Calculations on Au3Ag3Ga2 in P-6m2 with DFT (PBEsol) yield a density ρ of 13.16 g cm⁻³, a nearest-neighbor distance averaged over all atoms of 2.826 angstrom, a lattice constant a of 5.783 angstrom, a lattice constant c of 4.592 angstrom and a mean bond length between the Ga site and its 12 nearest neighbours of 2.859 angstrom.
Calculations on MgGeNAs in P3m1 with DFT (PBEsol) yield a bulk modulus B of 71 GPa.
Calculations on trigonal ordered ZrS0.5Se1.5 in P-3m1, #164 (P-3m1 ordered phase, 12% dissimilar pairs) with HSE06@PBE yield a calculated bandgap of 0.91 eV.
With PET-OMat-S (machine-learned potential), we obtain for monoclinic PtHfTe4 in P2/m, #10 (remark: doubtful: it includes the strain energy of another functional's geometry) an E_form of -0.48 eV/atom.
Calculations on EuNi3Ge2 in P6/mmm with PBE+U yield an average volume per atom of 15.9 Å3/atom.
When Au (Fm-3m) is measured, the volume is 16.96 Å³/atom (diffraction). Calculations on Au in Im-3m with DFT (PBE) yield an average volume per atom of 18.0 Å3/atom.
Calculations on monoclinic Ni8PdPtFe2 in P2/m, #10 ((001) plane strained biaxially by +1%) with EAM (force field) yield an E_strained − E_unstrained of 2.162 meV per atom and an average in-plane stress (tensile positive) of 2.986 GPa.
Calculations on CdZn2O3 in P3m1 with SevenNet-0 (machine-learned potential) yield an average volume per atom of 13.8 Å3/atom.
Calculations on tetragonal ordered Sn0.5Ge0.5 in I-4m2, #119 ((110) plane strained biaxially by +0.5%) with DFT (PBE) yield an out-of-plane strain ε_⊥ for the (110) orientation of -0.314 %.
Calculations on rhombohedral ZnPbSe2 in R-3m, #166 ((0001) in-plane biaxial strain of -3.6%, no out-of-plane cell relaxation) with DFT (PBEsol) yield a nearest-neighbor distance averaged over all atoms of 2.697 angstrom, a smallest first-neighbour distance of selenium of 2.608 angstrom and a longest Se–X distance (X = first-shell neighbor) of 2.964 angstrom.
With DFT (PBEsol), we obtain for orthorhombic MoTi3Si3Ge in Pmm2, #25 ((001) plane strained biaxially by +2.4%) an average DOS within approximately ±0.2 eV of the Fermi level of 0.612 states/eV per atom, an E_strained − E_unstrained of 8.211 meV per atom and an average in-plane stress (tensile positive) of 4.143 GPa.
Calculations on monoclinic ordered Na0.75Li0.25NbO3 in C2, #5 ((001) plane strained biaxially by +0.75%) with DFT (r2SCAN) (remark: doubtful) yield a harmonic mean of the directional hole effective masses of 3.068 m₀.